Calculated properties

Compound & Symmetry & System & experiment & Functional & Remark & Result \\
\hline
CdAgTlTe$_{3}$ & Cm & temperature: 300 & - & Boltzmann equation in PET-OMat, on a structure that the potential relaxed and DFT didn't & without scattering by electrons & mean phonon thermal conductivity κ$_{ph}$ at 300 K from the Peierls-Boltzmann equation with a learned interatomic potential 1.77 W/(m K); maximum directional lattice thermal conductivity κ$_{lat}$ at T = 300 K (BTE with MLIP force constants) 1.86 W/(m K); smallest eigenvalue of κ$_{lat}$ (ML potential, phonon BTE, T = 300 K) 1.67 W/(m K); anisotropy factor κ$_{lat}$(max)/κ$_{lat}$(min) at T = 300 K from the BTE with MLIP force constants 1.12; direction-averaged LTC in the isotopically pure limit at 300 K (MLP-based phonon BTE) 1.77 W/(m K); κ$_{ph}$(300 K) along a from Boltzmann transport with a machine-learned force field 1.74 W/(m K) \\
FeB$_{2}$O$_{4}$ & P$\bar{1}$ & temperature: 300 & - & Boltzmann equation in PET-OMat, on a structure that the potential relaxed and DFT didn't & without scattering by spins & mean phonon thermal conductivity κ$_{ph}$ at 300 K from the Peierls-Boltzmann equation with a learned interatomic potential 9.94 W/(m K); maximum directional lattice thermal conductivity κ$_{lat}$ at T = 300 K (BTE with MLIP force constants) 14.58 W/(m K); smallest eigenvalue of κ$_{lat}$ (ML potential, phonon BTE, T = 300 K) 5.72 W/(m K); anisotropy factor κ$_{lat}$(max)/κ$_{lat}$(min) at T = 300 K from the BTE with MLIP force constants 2.55; direction-averaged LTC in the isotopically pure limit at 300 K (MLP-based phonon BTE) 10.13 W/(m K); κ$_{ph}$(300 K) along a from Boltzmann transport with a machine-learned force field 6.76 W/(m K) \\
Ti6O11 & P-1 & temperature: 300 & - & Boltzmann equation in PET-OMat, on a structure that the potential relaxed and DFT didn't & - & mean phonon thermal conductivity κ$_{ph}$ at 300 K from the Peierls-Boltzmann equation with a learned interatomic potential 2.82 W/(m K); maximum directional lattice thermal conductivity κ$_{lat}$ at T = 300 K (BTE with MLIP force constants) 3.35 W/(m K); smallest eigenvalue of κ$_{lat}$ (ML potential, phonon BTE, T = 300 K) 2.28 W/(m K); anisotropy factor κ$_{lat}$(max)/κ$_{lat}$(min) at T = 300 K from the BTE with MLIP force constants 1.47; direction-averaged LTC in the isotopically pure limit at 300 K (MLP-based phonon BTE) 2.82 W/(m K); average phonon linewidth as a percentage of frequency at 300 K from a BTE calculation with a machine learning potential (MLP) 4.85 % \\
pseudobrookite-type TiSc$_{2}$O$_{5}$ & - & temperature: 300 & - & Boltzmann equation in PET-MAD, on a structure that the potential relaxed and DFT didn't & - & mean phonon thermal conductivity κ$_{ph}$ at 300 K from the Peierls-Boltzmann equation with a learned interatomic potential 6.94 W/(m K); maximum directional lattice thermal conductivity κ$_{lat}$ at T = 300 K (BTE with MLIP force constants) 8.68 W/(m K); smallest eigenvalue of κ$_{lat}$ (ML potential, phonon BTE, T = 300 K) 6.01 W/(m K); anisotropy factor κ$_{lat}$(max)/κ$_{lat}$(min) at T = 300 K from the BTE with MLIP force constants 1.44; direction-averaged LTC in the isotopically pure limit at 300 K (MLP-based phonon BTE) 6.95 W/(m K); average phonon linewidth as a percentage of frequency at 300 K from a BTE calculation with a machine learning potential (MLP) 3.09 % \\
Mg2ZnS3 & Cmc21 & temperature: 300 & - & Boltzmann equation in PET-MAD, on a structure that the potential relaxed and DFT didn't & - & mean phonon thermal conductivity κ$_{ph}$ at 300 K from the Peierls-Boltzmann equation with a learned interatomic potential 15.44 W/(m K); maximum directional lattice thermal conductivity κ$_{lat}$ at T = 300 K (BTE with MLIP force constants) 16.88 W/(m K); smallest eigenvalue of κ$_{lat}$ (ML potential, phonon BTE, T = 300 K) 14.48 W/(m K); anisotropy factor κ$_{lat}$(max)/κ$_{lat}$(min) at T = 300 K from the BTE with MLIP force constants 1.17; direction-averaged LTC in the isotopically pure limit at 300 K (MLP-based phonon BTE) 16.22 W/(m K); average phonon linewidth as a percentage of frequency at 300 K from a BTE calculation with a machine learning potential (MLP) 0.79 % \\
Bi$_{10}$Te$_{3}$ & R$\bar{3}$m & temperature: 300 & - & Boltzmann equation in PET-MAD, on a structure that the potential relaxed and DFT didn't & without scattering by electrons; metallic, and in good metals electrons carry most of the heat; the lattice part leaves out scattering by electrons, so may be too high & mean phonon thermal conductivity κ$_{ph}$ at 300 K from the Peierls-Boltzmann equation with a learned interatomic potential 1.19 W/(m K); maximum directional lattice thermal conductivity κ$_{lat}$ at T = 300 K (BTE with MLIP force constants) 1.65 W/(m K); direction-averaged LTC in the isotopically pure limit at 300 K (MLP-based phonon BTE) 1.19 W/(m K) \\
In$_{3}$AgSe$_{5}$ & P1 & temperature: 300 & - & Boltzmann equation in PET-MAD, on a structure that the potential relaxed and DFT didn't & - & mean phonon thermal conductivity κ$_{ph}$ at 300 K from the Peierls-Boltzmann equation with a learned interatomic potential 1.42 W/(m K); maximum directional lattice thermal conductivity κ$_{lat}$ at T = 300 K (BTE with MLIP force constants) 1.74 W/(m K); smallest eigenvalue of κ$_{lat}$ (ML potential, phonon BTE, T = 300 K) 1.24 W/(m K); anisotropy factor κ$_{lat}$(max)/κ$_{lat}$(min) at T = 300 K from the BTE with MLIP force constants 1.40; direction-averaged LTC in the isotopically pure limit at 300 K (MLP-based phonon BTE) 1.43 W/(m K); average phonon linewidth as a percentage of frequency at 300 K from a BTE calculation with a machine learning potential (MLP) 2.97 % \\
SrZn2O3 & Immm & temperature: 300 & - & Boltzmann equation in PET-MAD, on a structure that the potential relaxed and DFT didn't & - & mean phonon thermal conductivity κ$_{ph}$ at 300 K from the Peierls-Boltzmann equation with a learned interatomic potential 4.53 W/(m K); maximum directional lattice thermal conductivity κ$_{lat}$ at T = 300 K (BTE with MLIP force constants) 4.96 W/(m K); smallest eigenvalue of κ$_{lat}$ (ML potential, phonon BTE, T = 300 K) 3.94 W/(m K); anisotropy factor κ$_{lat}$(max)/κ$_{lat}$(min) at T = 300 K from the BTE with MLIP force constants 1.26; direction-averaged LTC in the isotopically pure limit at 300 K (MLP-based phonon BTE) 4.56 W/(m K); average phonon linewidth as a percentage of frequency at 300 K from a BTE calculation with a machine learning potential (MLP) 4.87 % \\
YLuBaO$_{4}$ & P2$_{1}$/c & temperature: 300 & - & Boltzmann equation in PET-MAD, on a structure that the potential relaxed and DFT didn't & - & mean phonon thermal conductivity κ$_{ph}$ at 300 K from the Peierls-Boltzmann equation with a learned interatomic potential 4.84 W/(m K); maximum directional lattice thermal conductivity κ$_{lat}$ at T = 300 K (BTE with MLIP force constants) 6.65 W/(m K); smallest eigenvalue of κ$_{lat}$ (ML potential, phonon BTE, T = 300 K) 3.56 W/(m K); anisotropy factor κ$_{lat}$(max)/κ$_{lat}$(min) at T = 300 K from the BTE with MLIP force constants 1.87; direction-averaged LTC in the isotopically pure limit at 300 K (MLP-based phonon BTE) 4.85 W/(m K); average phonon linewidth as a percentage of frequency at 300 K from a BTE calculation with a machine learning potential (MLP) 2.18 % \\
HfSi2O6 & C2/c & temperature: 300, grain: 20 & - & Boltzmann equation in PET-MAD, on a structure that the potential relaxed and DFT didn't & - & mean phonon thermal conductivity κ$_{ph}$ at 300 K from the Peierls-Boltzmann equation with a learned interatomic potential 8.57 W/(m K); maximum directional lattice thermal conductivity κ$_{lat}$ at T = 300 K (BTE with MLIP force constants) 12.05 W/(m K); smallest eigenvalue of κ$_{lat}$ (ML potential, phonon BTE, T = 300 K) 6.35 W/(m K); anisotropy factor κ$_{lat}$(max)/κ$_{lat}$(min) at T = 300 K from the BTE with MLIP force constants 1.90; direction-averaged LTC in the isotopically pure limit at 300 K (MLP-based phonon BTE) 8.60 W/(m K); average phonon linewidth as a percentage of frequency at 300 K from a BTE calculation with a machine learning potential (MLP) 1.29 % \\
V$_{2}$Si$_{4}$O$_{11}$ & P$\bar{1}$ & temperature: 300 & - & Boltzmann equation in PET-OMat, on a structure that the potential relaxed and DFT didn't & without scattering by spins & mean phonon thermal conductivity κ$_{ph}$ at 300 K from the Peierls-Boltzmann equation with a learned interatomic potential 1.86 W/(m K); maximum directional lattice thermal conductivity κ$_{lat}$ at T = 300 K (BTE with MLIP force constants) 2.25 W/(m K); smallest eigenvalue of κ$_{lat}$ (ML potential, phonon BTE, T = 300 K) 1.47 W/(m K); anisotropy factor κ$_{lat}$(max)/κ$_{lat}$(min) at T = 300 K from the BTE with MLIP force constants 1.53; direction-averaged LTC in the isotopically pure limit at 300 K (MLP-based phonon BTE) 1.86 W/(m K); κ$_{ph}$(300 K) along a from Boltzmann transport with a machine-learned force field 2.23 W/(m K) \\
CaSe & F-43m & temperature: 300 & - & Boltzmann equation in PET-MAD, on a structure that the potential relaxed and DFT didn't & - & mean phonon thermal conductivity κ$_{ph}$ at 300 K from the Peierls-Boltzmann equation with a learned interatomic potential 8.80 W/(m K); maximum directional lattice thermal conductivity κ$_{lat}$ at T = 300 K (BTE with MLIP force constants) 8.80 W/(m K); smallest eigenvalue of κ$_{lat}$ (ML potential, phonon BTE, T = 300 K) 8.80 W/(m K); anisotropy factor κ$_{lat}$(max)/κ$_{lat}$(min) at T = 300 K from the BTE with MLIP force constants 1.00; direction-averaged LTC in the isotopically pure limit at 300 K (MLP-based phonon BTE) 9.14 W/(m K); average phonon linewidth as a percentage of frequency at 300 K from a BTE calculation with a machine learning potential (MLP) 1.39 % \\
ScLa$_{3}$O$_{6}$ & Ia$\bar{3}$ & temperature: 300 & - & Boltzmann equation in PET-MAD, on a structure that the potential relaxed and DFT didn't & - & mean phonon thermal conductivity κ$_{ph}$ at 300 K from the Peierls-Boltzmann equation with a learned interatomic potential 3.08 W/(m K); maximum directional lattice thermal conductivity κ$_{lat}$ at T = 300 K (BTE with MLIP force constants) 3.08 W/(m K); smallest eigenvalue of κ$_{lat}$ (ML potential, phonon BTE, T = 300 K) 3.08 W/(m K); anisotropy factor κ$_{lat}$(max)/κ$_{lat}$(min) at T = 300 K from the BTE with MLIP force constants 1.00; direction-averaged LTC in the isotopically pure limit at 300 K (MLP-based phonon BTE) 3.08 W/(m K); average phonon linewidth as a percentage of frequency at 300 K from a BTE calculation with a machine learning potential (MLP) 3.77 % \\
CaLa2CoO6 & P21/c & temperature: 300 & - & Boltzmann equation in PET-OMat, on a structure that the potential relaxed and DFT didn't & without scattering by spins & mean phonon thermal conductivity κ$_{ph}$ at 300 K from the Peierls-Boltzmann equation with a learned interatomic potential 2.63 W/(m K); maximum directional lattice thermal conductivity κ$_{lat}$ at T = 300 K (BTE with MLIP force constants) 2.93 W/(m K); smallest eigenvalue of κ$_{lat}$ (ML potential, phonon BTE, T = 300 K) 2.45 W/(m K); anisotropy factor κ$_{lat}$(max)/κ$_{lat}$(min) at T = 300 K from the BTE with MLIP force constants 1.20; direction-averaged LTC in the isotopically pure limit at 300 K (MLP-based phonon BTE) 2.63 W/(m K); κ$_{ph}$(300 K) along a from Boltzmann transport with a machine-learned force field 2.91 W/(m K) \\
ordered CuInSe$_{0.5}$S$_{1.5}$ & C2 & temperature: 300 & - & Boltzmann equation in PET-MAD, on a structure that the potential relaxed and DFT didn't & - & mean phonon thermal conductivity κ$_{ph}$ at 300 K from the Peierls-Boltzmann equation with a learned interatomic potential 5.27 W/(m K); maximum directional lattice thermal conductivity κ$_{lat}$ at T = 300 K (BTE with MLIP force constants) 6.01 W/(m K); smallest eigenvalue of κ$_{lat}$ (ML potential, phonon BTE, T = 300 K) 4.85 W/(m K); anisotropy factor κ$_{lat}$(max)/κ$_{lat}$(min) at T = 300 K from the BTE with MLIP force constants 1.24; direction-averaged LTC in the isotopically pure limit at 300 K (MLP-based phonon BTE) 5.29 W/(m K); average phonon linewidth as a percentage of frequency at 300 K from a BTE calculation with a machine learning potential (MLP) 3.24 % \\
orthorhombic BeSiN$_{2}$ & Pna2$_{1}$ & temperature: 300 & - & Boltzmann equation in PET-MAD, on a structure that the potential relaxed and DFT didn't & - & mean phonon thermal conductivity κ$_{ph}$ at 300 K from the Peierls-Boltzmann equation with a learned interatomic potential 126.50 W/(m K); maximum directional lattice thermal conductivity κ$_{lat}$ at T = 300 K (BTE with MLIP force constants) 127.79 W/(m K); smallest eigenvalue of κ$_{lat}$ (ML potential, phonon BTE, T = 300 K) 124.66 W/(m K); anisotropy factor κ$_{lat}$(max)/κ$_{lat}$(min) at T = 300 K from the BTE with MLIP force constants 1.03; direction-averaged LTC in the isotopically pure limit at 300 K (MLP-based phonon BTE) 130.27 W/(m K); average phonon linewidth as a percentage of frequency at 300 K from a BTE calculation with a machine learning potential (MLP) 0.19 % \\
InCdPS & Cm & temperature: 300 & - & Boltzmann equation in PET-MAD, on a structure that the potential relaxed and DFT didn't & - & mean phonon thermal conductivity κ$_{ph}$ at 300 K from the Peierls-Boltzmann equation with a learned interatomic potential 9.38 W/(m K); maximum directional lattice thermal conductivity κ$_{lat}$ at T = 300 K (BTE with MLIP force constants) 10.58 W/(m K); smallest eigenvalue of κ$_{lat}$ (ML potential, phonon BTE, T = 300 K) 7.88 W/(m K); anisotropy factor κ$_{lat}$(max)/κ$_{lat}$(min) at T = 300 K from the BTE with MLIP force constants 1.34; direction-averaged LTC in the isotopically pure limit at 300 K (MLP-based phonon BTE) 9.58 W/(m K); average phonon linewidth as a percentage of frequency at 300 K from a BTE calculation with a machine learning potential (MLP) 0.91 % \\
Ca3Al2Si3O12 & Ia-3d & temperature: 300 & thermal conductivity 5.644 W/(m K) (grossular) & Boltzmann equation in PET-MAD, on a structure that the potential relaxed and DFT didn't & - & mean phonon thermal conductivity κ$_{ph}$ at 300 K from the Peierls-Boltzmann equation with a learned interatomic potential 10.05 W/(m K); maximum directional lattice thermal conductivity κ$_{lat}$ at T = 300 K (BTE with MLIP force constants) 10.05 W/(m K); smallest eigenvalue of κ$_{lat}$ (ML potential, phonon BTE, T = 300 K) 10.05 W/(m K); anisotropy factor κ$_{lat}$(max)/κ$_{lat}$(min) at T = 300 K from the BTE with MLIP force constants 1.00; direction-averaged LTC in the isotopically pure limit at 300 K (MLP-based phonon BTE) 10.12 W/(m K); average phonon linewidth as a percentage of frequency at 300 K from a BTE calculation with a machine learning potential (MLP) 0.97 % \\
SnS & Pnma & temperature: 300 & thermal conductivity 1.23 W/(m K) (polycrystal, 295 K, less the electrons' part, laser flash) & Boltzmann equation in PET-OMAD, on a structure that the potential relaxed and DFT didn't & - & mean phonon thermal conductivity κ$_{ph}$ at 300 K from the Peierls-Boltzmann equation with a learned interatomic potential 1.75 W/(m K); maximum directional lattice thermal conductivity κ$_{lat}$ at T = 300 K (BTE with MLIP force constants) 2.35 W/(m K); smallest eigenvalue of κ$_{lat}$ (ML potential, phonon BTE, T = 300 K) 1.068 W/(m K); anisotropy factor κ$_{lat}$(max)/κ$_{lat}$(min) at T = 300 K from the BTE with MLIP force constants 2.20; direction-averaged LTC in the isotopically pure limit at 300 K (MLP-based phonon BTE) 1.77 W/(m K); average phonon linewidth as a percentage of frequency at 300 K from a BTE calculation with a machine learning potential (MLP) 4.22 % \\
Ni2GeO4 & Fd-3m & temperature: 300 & - & Boltzmann equation in PET-OMat, on a structure that the potential relaxed and DFT didn't & without scattering by spins & mean phonon thermal conductivity κ$_{ph}$ at 300 K from the Peierls-Boltzmann equation with a learned interatomic potential 28.22 W/(m K); maximum directional lattice thermal conductivity κ$_{lat}$ at T = 300 K (BTE with MLIP force constants) 28.22 W/(m K); smallest eigenvalue of κ$_{lat}$ (ML potential, phonon BTE, T = 300 K) 28.22 W/(m K); anisotropy factor κ$_{lat}$(max)/κ$_{lat}$(min) at T = 300 K from the BTE with MLIP force constants 1.00; direction-averaged LTC in the isotopically pure limit at 300 K (MLP-based phonon BTE) 29.49 W/(m K); κ$_{ph}$(300 K) along a from Boltzmann transport with a machine-learned force field 28.22 W/(m K) \\
SnGa$_{4}$Sb$_{2}$Te & I$\bar{4}$2m & temperature: 300 & - & Boltzmann equation in PET-MAD, on a structure that the potential relaxed and DFT didn't & - & mean phonon thermal conductivity κ$_{ph}$ at 300 K from the Peierls-Boltzmann equation with a learned interatomic potential 14.13 W/(m K); maximum directional lattice thermal conductivity κ$_{lat}$ at T = 300 K (BTE with MLIP force constants) 14.55 W/(m K); smallest eigenvalue of κ$_{lat}$ (ML potential, phonon BTE, T = 300 K) 13.30 W/(m K); anisotropy factor κ$_{lat}$(max)/κ$_{lat}$(min) at T = 300 K from the BTE with MLIP force constants 1.09; direction-averaged LTC in the isotopically pure limit at 300 K (MLP-based phonon BTE) 14.41 W/(m K); average phonon linewidth as a percentage of frequency at 300 K from a BTE calculation with a machine learning potential (MLP) 0.69 % \\
FeGa3 & P42/mnm & temperature: 300 & thermal conductivity 3.2 W/(m K) (300 K, less the electrons' part, lattice part) & Boltzmann equation in PET-MAD, on a structure that the potential relaxed and DFT didn't & - & mean phonon thermal conductivity κ$_{ph}$ at 300 K from the Peierls-Boltzmann equation with a learned interatomic potential 4.59 W/(m K); maximum directional lattice thermal conductivity κ$_{lat}$ at T = 300 K (BTE with MLIP force constants) 4.71 W/(m K); smallest eigenvalue of κ$_{lat}$ (ML potential, phonon BTE, T = 300 K) 4.35 W/(m K); anisotropy factor κ$_{lat}$(max)/κ$_{lat}$(min) at T = 300 K from the BTE with MLIP force constants 1.08; direction-averaged LTC in the isotopically pure limit at 300 K (MLP-based phonon BTE) 4.63 W/(m K); average phonon linewidth as a percentage of frequency at 300 K from a BTE calculation with a machine learning potential (MLP) 1.33 % \\
orthorhombic VCrO$_{4}$ & - & temperature: 300, grain: 50 & - & Boltzmann equation in PET-OMat, on a structure that the potential relaxed and DFT didn't & without scattering by spins & mean phonon thermal conductivity κ$_{ph}$ at 300 K from the Peierls-Boltzmann equation with a learned interatomic potential 22.41 W/(m K); maximum directional lattice thermal conductivity κ$_{lat}$ at T = 300 K (BTE with MLIP force constants) 24.12 W/(m K); smallest eigenvalue of κ$_{lat}$ (ML potential, phonon BTE, T = 300 K) 20.43 W/(m K); anisotropy factor κ$_{lat}$(max)/κ$_{lat}$(min) at T = 300 K from the BTE with MLIP force constants 1.18; direction-averaged LTC in the isotopically pure limit at 300 K (MLP-based phonon BTE) 22.52 W/(m K); κ$_{ph}$(300 K) along a from Boltzmann transport with a machine-learned force field 24.12 W/(m K) \\
Ag$_{2}$O$_{3}$ & Fdd2 & temperature: 300 & - & Boltzmann equation in PET-MAD, on a structure that the potential relaxed and DFT didn't & - & mean phonon thermal conductivity κ$_{ph}$ at 300 K from the Peierls-Boltzmann equation with a learned interatomic potential 18.55 W/(m K); maximum directional lattice thermal conductivity κ$_{lat}$ at T = 300 K (BTE with MLIP force constants) 23.28 W/(m K); smallest eigenvalue of κ$_{lat}$ (ML potential, phonon BTE, T = 300 K) 12.71 W/(m K); anisotropy factor κ$_{lat}$(max)/κ$_{lat}$(min) at T = 300 K from the BTE with MLIP force constants 1.83; direction-averaged LTC in the isotopically pure limit at 300 K (MLP-based phonon BTE) 18.83 W/(m K); average phonon linewidth as a percentage of frequency at 300 K from a BTE calculation with a machine learning potential (MLP) 0.59 % \\